Simulation summary

formula	space group	case	theory	remark	result	experiment
VWO$_{5}$	Cc	-	SevenNet-l3i5 (machine-learned potential)	-	G$_{VRH}$ 60.30 GPa; E$_{VRH}$ 148.8 GPa; Poisson's ratio (Voigt–Reuss–Hill average) 0.234; longitudinal acoustic velocity (polycrystalline average) 5.223 km s⁻¹; transverse sound velocity v$_{t}$ of the polycrystalline aggregate 3.080 km s⁻¹; Debye temperature from elastic constants 447.0 K	-
LaGeAlTiO6	F-43m	-	DFT (LDA)	-	calculated VBM–CBM gap 2.59 eV	-
HfPtS4	P2/m	+1.6% biaxial strain in the (001) plane, other dimensions held	DFT-PBEsol	doubtful: it includes the strain energy of another functional's geometry	strain energy per atom 2.342 meV atom⁻¹	-
ordered In$_{0.5}$Ga$_{1.5}$O$_{3}$	Cm	-	DFT (LDA)	doubtful: it includes the strain energy of another functional's geometry	heat of formation -2.04 eV atom⁻¹	-
Hf2ZrTiO8	C222	+1.2% biaxial strain in the (001) plane	DFT-PBEsol	-	volume per atom 13.5 A^3/atom	-
Ni$_{6}$GaSn	P-6m2	-	DFT (LDA)	-	heat of formation -0.28 eV atom⁻¹	-
Al$_{2}$O$_{3}$	R3m	-	revTPSS	-	calculated VBM–CBM gap 4.11 eV	Al2O3 (α, R-3c): band gap = 8.8 eV (direct)
SnSi$_{11}$	C222	under 6 GPa pressure	DFT (r2SCAN)	-	length of lattice vector a 2.649 Å; lattice constant b 6.773 Å; lattice constant c 20.68 Å; density 3.828 g/cc; mean nearest-neighbour distance 2.459 Å; minimum first-shell distance around Sn 2.649 Å	-
ordered InTe$_{0.5}$S$_{0.5}$	Fmmm	-	MACE-MPA-0 (machine-learned potential)	without LO-TO splitting	top zone-centre optical mode 305 cm^-1	-
V$_{4}$Al$_{2}$CO	P-3m1	-	DFT-PBEsol	-	DOS at E$_{F}$ 0.607 states/eV per atom	-
Pb3SO6	-	sheet	DFT-PBEsol	-	ionisation energy 5.99 eV	-
rock-salt LaP	Fm-3m	-	DFT-PBEsol	-	G$_{VRH}$ 47.37 GPa; E$_{VRH}$ 118.3 GPa; elastic stiffness c11 182.3 GPa; elastic stiffness c12 26.80 GPa; elastic stiffness c44 33.60 GPa; Poisson's ratio (Voigt–Reuss–Hill average) 0.249	-
Sn$_{2}$HgSe$_{3}$	P-3m1	-	PET-OMat-S (machine-learned potential)	-	G$_{VRH}$ 5.96 GPa; E$_{VRH}$ 16.93 GPa; elastic stiffness c11 51.65 GPa; elastic stiffness c12 29.09 GPa; elastic stiffness c13 27.42 GPa; elastic stiffness c33 49.74 GPa	-
CoCuAl$_{5}$	Cm	-1% biaxial strain parallel to (010)	PET-OMat-S (machine-learned potential)	-	volume per atom 14.2 A^3/atom	-
ordered Sb$_{2}$Se$_{1.5}$S$_{1.5}$	Pmn2$_{1}$	-	PET-MAD-S 1.6+D3(BJ) (machine-learned potential)	-	volume per atom 26.3 A^3/atom	-
Au$_{6}$GaSi$_{2}$	P-62m	-	DFT-PBEsol	-	density 14.62 g/cc	-
HfGe$_{5}$N$_{8}$	R-3m	-	PET-OMat-S+D3(BJ) (machine-learned potential)	without LO-TO splitting	top zone-centre optical mode 829 cm^-1	-
BaMnPbBi	Imm2	ε_[001] = +2.4%, uniaxial	DFT-PBE	-	volume per atom 33.3 A^3/atom	-
HfSn3S4Se4	-	sheet	HSE06@PBE	doubtful	electron affinity (EA) 5.55 eV	-
CuMnO2	P-1	-	DFT-PBE	doubtful	hole effective mass m$_{h}$* harmonically averaged over directions 3.161 m0	-
PbZnS2	P3m1	-	DFT-PBEsol	-	calculated E$_{g}$^dir 1.425 eV	-
HfSnS$_{2}$Se$_{2}$	P3m1	under biaxial strain of +2% in the (0001) plane, other dimensions fixed	rev-vdW-DF2	-	strain energy per atom 8.143 meV atom⁻¹; mean in-plane normal stress in the tension-positive convention 2.673 GPa	-
ZrTi$_{2}$Si$_{2}$Ge	Cmmm	under 15 GPa pressure	DFT (LDA)	-	DOS within ~0.2 eV of E$_{F}$ 0.499 states/eV per atom	-
MgZnGe2O6	Pmc21	-	DFT (r2SCAN)	doubtful: it includes the strain energy of another functional's geometry	heat of formation -2.00 eV atom⁻¹	-
ordered AlAs$_{0.5}$Sb$_{0.5}$	R3m	ε_[0001] = -3%, uniaxial	DFT-PBEsol	-	minimum optical phonon frequency ω$_{min}$ at the Γ point (imaginary modes negative) 51.63 cm^-1	-
FePt	Pm-3m	-	DFT-PBEsol	not the ground state	volume per atom 13.8 A^3/atom	FePt (P4/mmm): volume = 13.80 Å³/atom (diffraction)
LaScB2S6	R-3	-	DFT (r2SCAN)	-	hole effective mass m$_{h}$* harmonically averaged over directions 0.721 m0	-
ordered Ge$_{0.125}$Si$_{0.875}$	Pmm2	under 3 GPa pressure	DFT-PBEsol	-	minimum optical phonon frequency ω$_{min}$ at the Γ point (imaginary modes negative) 97.78 cm^-1	-
cubic TiH$_{2}$	-	-	DFT-PBEsol	-	⟨v$_{F}$⟩ 1.911 10⁵ m/s	-
WSiC$_{2}$	Cm	-	PET-OMAD-S (machine-learned potential)	-	volume per atom 11.5 A^3/atom	-
PbTiTa$_{2}$Se$_{8}$	Cm	-	DFT-PBE	-	calculated VBM–CBM gap 0.00 eV	-
BiSc$_{3}$SeTe$_{5}$	Cm	-	PBE+D3(BJ)	-	volume per atom 28.4 A^3/atom	-